DFT results

Task: estimate the GGA-PBE result for CdHg2S3 in P3m1 (remark: doubtful).
Answer: single-crystal elastic constant C13 35.04 GPa and single-crystal elastic constant C33 83.39 GPa

Task: estimate the GGA-PBE result for In2Ga5AlN8 in Cm (+4.5% biaxial strain in the (100) plane).
Answer: calculated band gap 0.8 eV

Q: What does r²SCAN give for manganese trichloride (MnCl3) in R-3?
A: The magnetization M is 1.0 Bohr magnetons per atom.

Q: What does optB88-vdW give for θ-tantalum mononitride?
A: The atomic volume is 11 A^3/atom.
In the lab, it shows a volume of 10.78 Å³/atom (diffraction).

Task: estimate the MACE-MPA-0 (machine-learned potential) result for CuS in Pmmn (remark: doubtful: it includes the strain energy of another functional's geometry).
Answer: ΔH_f 0.1 eV per atom
As measured, CuS (covellite, P63/mmc) has a formation enthalpy of -0.275 eV/atom (298.15 K).

Q: What does GGA-PBE give for HfPdSi in Pnma (10 GPa)?
A: The atomic volume is 15 A^3/atom.
As measured, HfPdSi (Pnma) at ambient pressure has a volume of 16.05 Å³/atom (diffraction).

Task: estimate the PBE+D3(BJ) result for HfZrSe2Te2 in Pm (-2% uniaxial strain along [010]).
Answer: atomic volume 26 A^3/atom

Task: estimate the r²SCAN result for HfTi in Cm.
Answer: atomic volume 20 A^3/atom

Task: estimate the r²SCAN result for Na2CoFeF6 in C2/m.
Answer: maximum local spin moment 3.511 μB

Task: estimate the revPBE result for SnSi5 in P3m1 (remark: doubtful: it includes the strain energy of another functional's geometry).
Answer: ΔH_f 0.1 eV per atom

Q: What does GGA-PBE give for CoIr2 in P-3m1 ((0001) plane strained biaxially by +3%, remaining dimensions unchanged)?
A: The magnetization M is 0.6 Bohr magnetons per atom.

Task: estimate the GGA-PBEsol result for Zn3S2Se in Imm2.
Answer: lowest q = 0 optical phonon frequency ν_opt (minus sign if imaginary) 76.79 cm^-1, mean high-frequency relative permittivity 6.490 and directionally averaged long-wavelength refractive index 2.548

Q: What does GGA-PBEsol give for cubic scandium mononitride?
A: The modulus of rigidity (Hill average) is 168.7 GPa, the Hill Young's modulus E_H is 401.1 GPa, the single-crystal elastic constant C11 is 434.9 GPa, the single-crystal elastic constant C12 is 105.0 GPa, the single-crystal elastic constant C44 is 171.2 GPa and the Poisson's ratio (Hill) is 0.189.

Q: What does GGA-PBE give for K2HgSnBr6 in P4/mmm?
A: The theoretical density is 3.877 g/cm3, the nearest-neighbor distance averaged over all atoms is 3.041 Å, the lattice parameter a is 5.710 Å, the unit-cell edge length c is 11.52 Å and the ⟨d_NN⟩ (Br site, 2-fold coordination) is 2.863 Å.

Task: estimate the GGA-PBE result for Zn3S2Te in I-4m2.
Answer: calculated lowest direct bandgap 1.069 eV

Task: estimate the HSE06@PBE result for Y2CdSe4 in Fd-3m (1.5 GPa).
Answer: calculated lowest direct bandgap 1.407 eV

Q: What does PET-MAD-S 1.6 (machine-learned potential) give for SnYSbS4 in I-4m2?
A: The atomic volume is 25 A^3/atom.

Task: estimate the PET-OMat-S (machine-learned potential) result for Cd3SeTe2 in P-3m1.
Answer: atomic volume 27 A^3/atom

Task: estimate the PET-OMat-S (machine-learned potential) result for A15 trivanadium silicide ((111) plane strained biaxially by -2%).
Answer: atomic volume 13 A^3/atom
Experimentally, unstrained V3Si (Pm-3n) has a volume of 13.03 Å³/atom (diffraction).

Task: estimate the GGA-PBEsol result for a sheet of BiSbS3.
Answer: calculated lowest direct bandgap 1.222 eV

Q: What does HSE06@PBE give for trirutile magnesium tantalate?
A: The calculated band gap is 4.8 eV.
In experiments on it, the band gap is 4.28 eV (absorption edge in optical transmission).

Task: estimate the MACE-MPA-0 (machine-learned potential) result for Ga2AlSb3 in Imm2.
Answer: atomic volume 30 A^3/atom

Task: estimate the GGA-PBEsol result for ScBi2FeO6 in R3 (+1.5% [0001] uniaxial strain, lateral dimensions fixed) (remark: not the ground state).
Answer: lowest q = 0 optical phonon frequency ν_opt (minus sign if imaginary) 80.90 cm^-1

Q: What does GFN1-xTB (tight binding) give for In3Al3P5As in Pmm2?
A: The atomic volume is 24 A^3/atom.